## Al7P2As3Bi2 [R3m, #160], ε_biax = +1.6% in the (0001) plane
DFT-PBEsol results
average volume per atom: 25.0 Å³ per atom

## VNi2Si2 [I4/mmm, #139]
DFT-r2SCAN results
average volume per atom: 12.3 Å³ per atom

## PbZnSTe [I-4m2]
DFT-r2SCAN results
average volume per atom: 26.2 Å³ per atom

## alpha-chromium, ε_biax = +0.5% in the (001) plane
DFT-PBEsol results
average volume per atom: 11.3 Å³ per atom
measured: unstrained Cr (Im-3m): volume = 11.99 Å³/atom (diffraction)

## Ag2ZnCl4 [Aem2, #39]
GFN1-xTB (tight binding) results
average volume per atom: 26.8 Å³ per atom

## TiNb4 [I4/m, #87]
PET-MAD-S 1.6 (machine-learned potential) results
average volume per atom: 18.0 Å³ per atom

## Ir8Li3CuGe4 [I4/mmm]
DFT-HSE06 results
average volume per atom: 13.0 Å³ per atom

## chlorine [Cmce, #64]
PET-OMat-S+D3(BJ) (machine-learned potential) results
average volume per atom: 26.7 Å³ per atom
measured: volume = 27.53 Å³/atom (22 K, diffraction)